Sc3PS2 in Immm / r2SCAN meta-GGA / volume: 18.1 Å³ per atom
ZrK2Te3 in P21/c / r2SCAN meta-GGA / volume: 37.0 Å³ per atom
RhTa5 in Cmmm / r2SCAN meta-GGA / volume: 17.5 Å³ per atom
Al2Mn3B2 in Cmmm, no spin / r2SCAN meta-GGA / volume: 9.8 Å³ per atom
Sr3Li4Ge2N6 in C2/m / r2SCAN meta-GGA / volume: 12.9 Å³ per atom [lab value: volume = 12.94 Å³/atom (diffraction)]
SrBi2Se4 in R-3m / HSE06+D3 / volume: 27.9 Å³ per atom
Hf2Zr8MnBi5 in I422 / r2SCAN meta-GGA / volume: 22.8 Å³ per atom
Al2Pd5Ce in I4/mmm / r2SCAN meta-GGA / volume: 16.2 Å³ per atom
Zr3NaTe6 in P-31m / optB86b-vdW / volume: 31.4 Å³ per atom
cubic spinel In2CdO4 / r2SCAN meta-GGA / volume: 13.9 Å³ per atom [lab value: volume = 13.75 Å³/atom (diffraction)]
Tm3Cu4Si4 in Immm / r2SCAN meta-GGA / volume: 16.1 Å³ per atom
Na4TeO5 in P-1 / r2SCAN meta-GGA / volume: 12.1 Å³ per atom [lab value: volume = 11.88 Å³/atom (diffraction)]
GdLa3O6 in Ia-3 / r2SCAN meta-GGA / volume: 17.8 Å³ per atom
GaSnO2 in R-3m / r2SCAN meta-GGA / volume: 13.3 Å³ per atom
Zn8TeSe7 in F-43m / HSE06 hybrid DFT / volume: 23.9 Å³ per atom
Y5Ga3 in P63/mcm / r2SCAN meta-GGA / volume: 26.5 Å³ per atom [lab value: Y5Ga3 (P4/ncc): volume = 25.85 Å³/atom (diffraction)]
ReNb2Ta3 in Cmmm / r2SCAN meta-GGA / volume: 17.3 Å³ per atom
Zr10N2H in P1, no spin / r2SCAN meta-GGA / volume: 18.8 Å³ per atom
L21 InHfAu2 / DFT-LDA / volume: 18.2 Å³ per atom [lab value: volume = 17.28 Å³/atom (diffraction)]
Co4Fe5 in I4/mmm / r2SCAN meta-GGA / volume: 11.4 Å³ per atom
Zn4MgSe5 in P3m1 / r2SCAN+rVV10 / volume: 23.2 Å³ per atom
VCu2CsSe4 in Ama2 / r2SCAN meta-GGA / volume: 26.9 Å³ per atom
Sc3HgN in Pm-3m / r2SCAN meta-GGA / volume: 17.3 Å³ per atom
Ni12Mn3As in Im-3m / r2SCAN meta-GGA / volume: 11.2 Å³ per atom
Nb8CrCo7La8Ca8O48 in P1 / r2SCAN+U / volume: 12.4 Å³ per atom
L12 SnPd3 in Pm-3m / r2SCAN meta-GGA / volume: 16.0 Å³ per atom [lab value: volume = 15.71 Å³/atom (diffraction)]
Ga6Sr5O14 in P21/c / r2SCAN+rVV10 / volume: 14.4 Å³ per atom
columbite-type Nb2MgO6 / HSEsol / volume: 11.1 Å³ per atom [lab value: volume = 11.31 Å³/atom (diffraction)]
stannite-type CdCu2SiTe4 / r2SCAN+rVV10 / volume: 27.6 Å³ per atom
K8Li8Pb7RhF48 in C2 / PBE0 / volume: 16.6 Å³ per atom
SrCu3As2 in P-3m1 / r2SCAN+rVV10 / volume: 17.6 Å³ per atom
wurtzite CoO / r2SCAN meta-GGA / volume: 11.5 Å³ per atom [lab value: CoO (Fm-3m): volume = 9.71 Å³/atom (diffraction)]